Computed values

1. AcPdRuO₆ [P-31c]: DFT-r2SCAN me* (DOS) 17 mₑ, NC (300 K) 1.7e+21 cm⁻³, gap to the next-higher conduction band in the same spin channel 0.20 eV, hole eff. mass 9.9 mₑ, effective hole mass for density of states calculations 12 mₑ, effective density of states for holes at T = 300 K 1.1e+21 cm⁻³
2. ordered RaBr₀.₅Cl₁.₅ [P-4m2]: DFT-HSE06 calculated bandgap energy 6.02 eV
3. TlSbP₂S₆ [P2₁]: r²SCAN+rVV10 hole effective mass at 18° from the a axis 1.5 mₑ, hole effective mass at 18° from the c* axis 1.9 mₑ, hole eff. mass (b direction) 2.4 mₑ
4. Ba₂InSi [Amm2]: DFT-r2SCAN (remark: metallic, and in good metals electrons carry most of the heat) Pugh's ductility index (B/G) 1.59, longitudinal sound velocity 3.36 km s⁻¹, shear wave velocity 1.97 km s⁻¹, mean sound speed 2.18 km s⁻¹, Debye temperature (ΘD) 195 K, minimal lattice thermal conductivity (k_min) 0.37 W/mK
5. V2O3F [Imma]: r²SCAN+U shifted to the HSE06 gap n (E ∥ a, λ = 589 nm) 3.23, RI at 589 nm (along b) 3.40, n (E ∥ c, λ = 589 nm) 3.00
6. MoPt₂ [Cmcm]: DFT-r2SCAN spectral position of the reflectivity minimum 650 nm, reflectivity at the dip 59 %
7. C₄H₉Br₃FMnN [P2₁]: r²SCAN+rVV10 mean N Bader volume 10.8 Å^3, mean H Bader volume 5.4 Å^3, mean Mn Bader volume 12.1 Å^3, mean C Bader volume 8.1 Å^3, mean Br Bader volume 35.7 Å^3, mean F Bader volume 15.0 Å^3
8. C₁₂H₇CuF₅N [P-1]: r²SCAN+rVV10 energy separation between the two highest valence bands 0.52 eV
9. MnCo₃Si₄ [R3]: DFT-r2SCAN electric field gradient (EFG) Vzz at manganese nuclei 0.99 ×10²¹ V/m², EFG asymmetry parameter η at the Mn site 0.00, Mn quadrupolar coupling constant CQ (absolute value) 7.92 MHz, highest-frequency Mn NQR line 2.38 MHz, electric field gradient (EFG) Vzz at cobalt nuclei 4.56 ×10²¹ V/m², EFG asymmetry parameter η at the Co site 0.19
10. ordered HgGe₀.₅Si₀.₅As₂ [I-4]: r²SCAN+rVV10 compression modulus 67 GPa
11. BaCuSb [P6₃/mmc]: r²SCAN+rVV10 volume-normalized absorption cross section of a small nanosphere in water (400–700 nm) 15 μm²/μm³, volume-normalized absorption cross section of a small nanosphere in water (700–1350 nm) 0.96 μm²/μm³
12. NaCoHP₂O₇ [P1]: DFT-HSE06 calculated bandgap energy 5.03 eV
13. La₅Ga₂Bi [I4/mcm]: DFT-r2SCAN mean atomic volume 31.8 Å³ per atom
14. Nb₂(PO₄)₃ [C2/c]: DFT-r2SCAN magnetic moment 0.06 μB/atom
15. RbNaTaCl6 [P-31c]: r²SCAN+rVV10 abs(m_spin) on Ta (SOC) 0.54 Bohr magnetons, total spin moment (SOC included) 0.98 μB per formula unit
16. Ti₂Pd₃Au₆ [C2/m]: DFT-r2SCAN ⟨ε2^inter⟩ (800–2500 nm) 37
17. Li₄FePtO₆ [C2]: r²SCAN+U ρ 5.81 g cm⁻³
18. PdRuTe4 [P21/c]: DFT-r2SCAN spectral position of the reflectivity minimum 450 nm, reflectivity at the dip 47 %
19. HfMnSb [Pnma]: DFT-r2SCAN nearest-neighbour bond length d(Mn–Sb) 2.65 Å, nearest-neighbour bond length d(Hf–Sb) 2.90 Å
20. BaPt₂GeSi [P4/nmm]: DFT-r2SCAN width of the hyperbolic frequency range 0.00 eV, ⟨ε2^inter⟩ (800–2500 nm) 37
21. CuFeCrS₄ [P4₁22]: DFT-r2SCAN electric field gradient (EFG) Vzz at copper nuclei -0.59 ×10²¹ V/m², EFG asymmetry parameter η at the Cu site 0.99, Cu quadrupolar coupling constant CQ (absolute value) 3.13 MHz, highest-frequency Cu NQR line 1.81 MHz, electric field gradient (EFG) Vzz at iron nuclei -11.7 ×10²¹ V/m², EFG asymmetry parameter η at the Fe site 0.49
22. Cu₂TeCl₆ [R-3]: r²SCAN+rVV10 electric field gradient (EFG) Vzz at chlorine nuclei 14.8 ×10²¹ V/m², EFG asymmetry parameter η at the Cl site 0.71, Cl quadrupolar coupling constant CQ (absolute value) 29.2 MHz, highest-frequency Cl NQR line 15.8 MHz
23. C4H4O5N [P-1]: r²SCAN+rVV10 mean atomic volume 9.1 Å³ per atom [experimental value: volume 9.84 Å³/atom (293 K, diffraction)]
24. Sc6In2B [Fm-3m]: DFT-r2SCAN unscreened Drude plasma frequency ħω_p 1.77 eV, lowest plasmon energy 13.09 eV, plasmonic FOM (−Re ε/Im ε) at 633 nm 0.12, solar absorptance at zero transmittance 49 %, daylight transmittance of a 10 nm film 32 %, ⟨ε2^inter⟩ (800–2500 nm) 26